First-principles data

- ordered Ga0.75Al0.25Sb0.25As0.75 in Pmm2, #25: PBEsol E_f -0.3 eV per atom
- BO4Ta in F-43m, #216: PBEsol effective mass of electrons 0.66 m_0
- AsClSr2 in R-3m, #166, ε_biax = +2% in the (0001) plane: r2SCAN out-of-plane strain ε⊥ for the (0001) orientation -1.875 %
- Cl2Fr2I4Mn in I4/mmm, #139: LAK magnetic moment 0.3 Bohr magnetons per atom
- AlCuFe in P4/nmm, #129: SCAN computed band gap Eg 0.0 eV
- AlInSe3 in Cc, #9: PBEsol (remark: doubtful) mean electronic dielectric constant ε∞ 7.570, mean long-wavelength refractive index 2.751
- BV in Pnma, #62: PBEsol electronic DOS in a window of about ±0.2 eV centered on the Fermi energy 0.265 states/eV per atom
- BaVNiP2 in I-4m2: SevenNet-0 (machine-learned potential) C44 33.14 GPa, ν_VRH 0.332, polycrystalline P-wave velocity 4.917 km/s, transverse sound velocity vt of the polycrystalline aggregate 2.465 km/s, Debye temperature from elastic constants 306.9 K
- CuHfSc2 in P4/mmm, #123, -0.5% [001] uniaxial strain: HSE06 electronic DOS in a window of about ±0.2 eV centered on the Fermi energy 0.892 states/eV per atom, mean carrier speed at the Fermi energy 2.990 10⁵ m/s, total energy per atom referenced to zero strain 0.117 meV/atom, tension-positive uniaxial stress -0.525 GPa
- ordered Cd0.2Zn0.8S0.4Te0.6 in R3m, #160, ε_biax = -0.8% in the (10-10) plane: WC computed direct gap Eg,dir 0.489 eV
- B3AlSb4 in Pm: PBEsol atomic volume 20 Å3/atom
- IrSi2Ti in Pmn21, #31: PBEsol E_f -0.7 eV per atom
- ordered Mg0.5Cd0.25Zn0.25S in P-4m2, #115: PBEsol (remark: doubtful) hole conductivity effective mass (directional harmonic mean) 0.513 m_0
- AlPSi in P3m1, #156: evGW0@PBEsol computed direct gap Eg,dir 2.713 eV
- FeNi4 in Immm, #71, ε_biax = +3% in the (100) plane: HSE06 electronic DOS in a window of about ±0.2 eV centered on the Fermi energy 0.382 states/eV per atom, spin polarisation in the vicinity of the Fermi level -38.50 %, highest spin magnetic moment among all atomic sites 3.374 μ_B, total energy per atom referenced to zero strain 18.35 meV/atom, mean in-plane stress σ∥ (positive = tensile) 8.039 GPa
- N in P63/mmc, #194, +4.5% [11-20] uniaxial strain: HSE06+D3 (remark: without LO-TO splitting) highest optical phonon frequency at Γ 2556 cm^-1 [observed: unstrained N2 (Pa-3): highest zone-centre phonon 2328 cm⁻¹ (Raman)]